Formula & Symmetry & System & experiment & Functional & Remark & Highest optical phonon frequency at Γ [cm-1] \\
\hline
lead diselenide & Pa$\bar{3}$, no. 205 & - & - & r2SCAN & without LO-TO splitting & 270 \\
AlBP2 & P-4m2 & on the lattice of AlBAs2 & - & HSE06 & without LO-TO splitting & 644 \\
c-boron nitride & - & +0.75% shear deformation between [110] and [001] & unstrained BN (zinc blende (cubic), F-43m): highest zone-centre phonon 1056 cm⁻¹ (Raman scattering) & LDA & without LO-TO splitting & 1087 \\
IrLaSn$_{3}$ & I4mm, no. 107 & - & - & PBEsol & without LO-TO splitting & 222 \\